{"compound": "strontium copper tungstate (Sr2CuWO6)", "space_group": "I4/m", "method": "PBE", "volume [A^3/atom]": 12.9, "experiment": "volume = 12.40 Å³/atom (diffraction)"}
{"compound": "yttrium oxyiodide (YOI)", "space_group": "P4/nmm", "method": "r2SCAN+D3(BJ)", "single-crystal elastic constant C44 [GPa]": 10.20, "Hill-averaged Poisson ratio": 0.228}
{"compound": "titanium monoselenide (TiSe)", "space_group": "P63/mmc", "system": "(10-10) surface, film 5.8 angstroms in thickness", "method": "PBEsol", "remark": "doubtful", "density of states within about 0.2 eV of the Fermi energy [states/eV per atom]": 0.562}
{"compound": "In5GaN6", "space_group": "P3m1", "system": "neutral N monovacancy (site 6 of 6), 36-atom supercell, elemental reference states", "method": "MACE-MPA-0 (machine-learned potential)", "energy of formation [eV]": 1.14}
{"compound": "AlZn", "space_group": "Pmma", "method": "r2SCAN", "remark": "doubtful: it includes the strain energy of another functional's geometry", "mixing energy relative to Al and Zn in the P63/mmc structure [meV/atom]": 80.53}
{"compound": "lithium vanadium oxyfluoride (Li2VO2F)", "space_group": "C2/m", "system": "(1 0 0) surface, film 8.8 angstroms in thickness", "method": "LDA", "electron work function [eV]": 3.47}
{"compound": "MoGeSi(0 1 0) surface", "space_group": "P21/m", "system": "film 5.1 angstroms in thickness", "method": "PBE", "⟨d_NN⟩ [angstrom]": 2.517, "height difference between the highest and lowest nuclei in the film [angstrom]": 3.887, "minimum atomic pair distance r_min [angstrom]": 2.438}
{"compound": "hafnium oxide (HfO2)", "space_group": "Pca21", "system": "(1 0 0) surface, film 7.9 angstroms in thickness", "method": "HSE06@PBE", "ionization potential [eV]": 8.32}
{"compound": "NaLi2Ag2F5", "space_group": "Imm2", "method": "PBE", "formation enthalpy [eV atom⁻¹]": -2.02}
{"compound": "NaLiTaNbO6", "space_group": "R3", "method": "PBE", "computed bandgap [eV]": 3.24}
{"compound": "gallium(III) selenide (Ga2Se3)", "system": "film, in (010) orientation,, film thickness ~12 Å", "method": "WC", "CBM depth below vacuum [eV]": 3.94}
{"compound": "Hf3VN4", "space_group": "Cmmm", "system": "B atom occupying a N lattice site (next to 5 Hf and 1 V), 1 in every 16 substituted", "method": "PBEsol", "remark": "doubtful", "density of states within about 0.4 eV of the Fermi energy [states/eV per atom]": 0.378, "net spin magnetisation per cell [μB]": 2.499, "maximum local spin moment [μB]": 1.119}
{"compound": "ZrTiSi4", "space_group": "F222", "system": "neutral Si vacancy (next to 9 Si, 3 Ti and 2 Zr), 36-atom cell, from the pure elements", "method": "SevenNet-0 (machine-learned potential)", "energy of formation [eV]": 1.28}
{"compound": "Ti4VCN4", "space_group": "R3m", "system": "O substituting for N (site 3 of 4), 25% O", "method": "PBE", "cell parameter a [angstrom]": 3.013, "lattice parameter c [angstrom]": 37.13, "mean dopant–neighbour distance over the 6 closest atoms [angstrom]": 2.224, "volumetric strain based on volume per atom [%]": 2.152}
{"compound": "beta-indium monoselenide", "system": "neutral Se monovacancy, simulation box of 32 atoms", "method": "PBE+D3(BJ)", "remark": "doubtful", "computed largest E_g near the Fermi energy [eV]": 0.385, "experiment": "InSe (P63/mmc): band gap = 1.34 eV (as the energy of the lowest free exciton, at 17 K, by optical absorption, on a single crystal)"}
{"compound": "L12 Cu3Au(1 1 1) surface", "space_group": "Pm-3m", "system": "film 8.8 angstroms in thickness", "method": "PET-OMAD-S (machine-learned potential)", "surface energy σ [J/m^2]": 1.38}